First-principles data

Beryllium at an interstitial site (Be$_\text{i}$) in BiLaO$_{3}$ (R3c, no. 161) was studied in the study of a defect (r2SCAN, against HSE06's band edges), where its ΔH$_{f}$ of the defect at E$_{F}$ = E$_{VBM}$ + E$_{g}$/2 in its most favorable growth limit equals 2.59 eV and its formation energy of the interstitial with the Fermi level at midgap, referenced to the pure element equals -1.05 eV.

Within QSGW with the vertex, K$_{2}$Se$_{2}$Zn (Ibam, no. 72) is found to have an E$_{g}$ (QSGW with vertex corrections) of 4.39 eV and a vertex-corrected QSGW direct band gap of 4.39 eV. When it is measured, the band gap is 3.4 eV (powder, diffuse reflectance).

Within r2SCAN+rVV10, LaSc$_{2}$Te$_{6}$Y (P2$_{1}$/c, no. 14) is found to have a V/N of 32.4 Å3/atom.

a (110)-oriented Lu$_{2}$O$_{5}$Zr surface (Cmcm, no. 63) (slab: large) was studied in the study of adsorption in HSE06 (starting from r2SCAN's structures), where its DFT-HSE06 adsorption energy of atomic fluorine equals 1.267 eV.

Within DFT-r2SCAN, a (211)-oriented GaLa$_{12}$Ni$_{6}$ surface (Im$\bar{3}$, no. 204) (without spin polarization) is found to have a surface energy per unit area of 0.87 J/m2.

LaCr8Ti7F48 (R-3) was studied in r2SCAN+U, where its shear modulus of elasticity equals 32 GPa and its Young's modulus (Y) equals 71 GPa.

Within DFT-r2SCAN, Ge$_{3}$Si$_{3}$V$_{10}$ (Fmm2, no. 42) is found to have a compression modulus of 155 GPa.

Mn3Ni9Ga3Al (Pm-3m) was studied in DFT-r2SCAN, where its total magnetic moment per atom equals 0.95 μ_B/atom.

Within DFT-r2SCAN, Ba2NiScPO3 (P4/nmm) (no spin) is found to have a calculated density of 5.51 g/cm^3, an atomisation energy per atom of 5.67 eV atom⁻¹ and a D(E$_{F}$) of 0.183 per eV per atom.

Within r2SCAN+rVV10, the (11-20) surface of Mg3TeO6 (R-3) (remark: about 0.6 eV more on a face of like energy) is found to have an electron affinity χ from a semilocal functional of 2.03 eV and an ionisation energy I at the semilocal level of 6.11 eV.

The (310) surface of Ta3Ga2N (P4132) was studied in DFT-PBEsol, where its surface energy per unit area equals 2.23 J/m2.

Within r2SCAN+U, CuNi$_{8}$O$_{32}$Rh$_{15}$ (Cm, no. 8) is found to have a calculated energy band gap of 0.19 eV.

Within r2SCAN, against HSE06's band edges, interstitial H in chalcopyrite CuInSe2 (I-42d) is found to have a ΔE$_{form}$(H_i, q = +1) at the VBM of 1.09 eV.

V3Zn2N (P4132) was studied in DFT-r2SCAN, where its compression modulus equals 210 GPa.

Within DFT-r2SCAN, a (0001)-oriented As$_{3}$Ca$_{2}$Pd$_{4}$ surface (P$\bar{6}$2m, no. 189) is found to have a surface energy per unit area of 0.98 J/m2.

Within r2SCAN+rVV10, a (10$\bar{1}$1)-oriented Ag$_{2}$BaS$_{2}$ surface (P$\bar{3}$m1, no. 164) is found to have a surface energy per unit area of 0.43 J/m2.

Within DFT-r2SCAN, PaTc$_{2}$Ti (Fm$\bar{3}$m, no. 225) is found to have a V/N of 17.4 Å3/atom.

Within DFT-r2SCAN, AlMg$_{32}$Pt$_{16}$Sn$_{15}$ (Fmm2, no. 42) is found to have a calculated density of 7.64 g/cm^3, an E$_{hull}$ (compound itself excluded from the hull) of 16 meV/atom, an atomisation energy per atom of 3.71 eV atom⁻¹ and a D(E$_{F}$) of 0.17 per eV per atom.

Within DFT-HSE06, CaGa$_{4}$O$_{7}$ (C2/c, no. 15) is found to have a minimum vertical separation between the two lowest conduction bands near the CBM (HSE06, up to 5 eV) of 2.84 eV.

Within DFT-r2SCAN, sulfur at an interstitial site (S$_\text{i}$) in Ca$_{4}$CuPd$_{3}$ (Pmm2, no. 25) (remark: with one Cu atom pushed out of its site, with the framework broken) is found to have a binding energy of a single interstitial S atom of 2.27 eV.

a (120)-oriented MoP$_{2}$Ru$_{3}$ surface (Pmn2$_{1}$, no. 31) was studied in DFT-r2SCAN, where its vacuum work function equals 4.63 eV.

BaSrGdBiO6 (P-1) was studied in DFT-r2SCAN (remark: the magnetic order is undecided), where its total magnetic moment per atom equals 0.00 μ_B/atom.

Within r2SCAN+U, BaNpO$_{4}$ (Pbcm, no. 57) is found to have a compression modulus of 102 GPa.

calcium metaplumbate (CaPbO$_{3}$) (P$\bar{1}$, no. 2) was studied in DFT-r2SCAN, where its calculated density equals 7.03 g/cm^3, its E$_{hull}$ (compound itself excluded from the hull) equals 55 meV/atom and its atomisation energy per atom equals 4.59 eV atom⁻¹.

BaO$_{4}$Tm$_{2}$ (Cmcm, no. 63) was studied in DFT-r2SCAN, where its shear modulus of elasticity equals 65 GPa and its Young's modulus (Y) equals 168 GPa.

Germanium on the arsenic site (Ge$_\text{As}$) in Al$_{3}$As$_{4}$In (P$\bar{4}$3m, no. 215) was studied in r2SCAN, against HSE06's band edges, where its depth of the defect's deepest level from the nearer band edge equals 0.47 eV and its E$_{A}$ − E$_{V}$ for Ge equals 0.47 eV.

a (11$\bar{2}$1)-oriented Cu$_{4}$Ge$_{2}$Zr$_{3}$ surface (P$\bar{6}$2m, no. 189) was studied in DFT-r2SCAN, where its r2SCAN molecular adsorption energy of NH$_{3}$ equals -1.38 eV.

Within DFT-r2SCAN, a (211)-oriented L12 Pt$_{3}$Y surface (Pm$\bar{3}$m, no. 221) is found to have a surface energy per unit area of 1.89 J/m2.

The (001) surface of Hf2ReN2 (I4/mmm) was studied in DFT-r2SCAN, where its surface energy per unit area equals 1.48 J/m2.

a (001)-oriented HgNa$_{2}$O$_{2}$ surface (I4/mmm, no. 139) (sites: 1) was studied in RPA, on RPBE's structures (remark: relaxed again to a volume 11% larger than its try's), where its hydrogen adsorption energy in the random phase approximation equals 0.10 eV.

Within r2SCAN+rVV10, HfSe$_{36}$W$_{17}$ (P$\bar{6}$m2, no. 187) is found to have a compression modulus of 52 GPa.

Within DFT-r2SCAN, Al$_{12}$Ca (I4/mmm, no. 139) is found to have an O adsorption energy (r2SCAN) of -2.102 eV.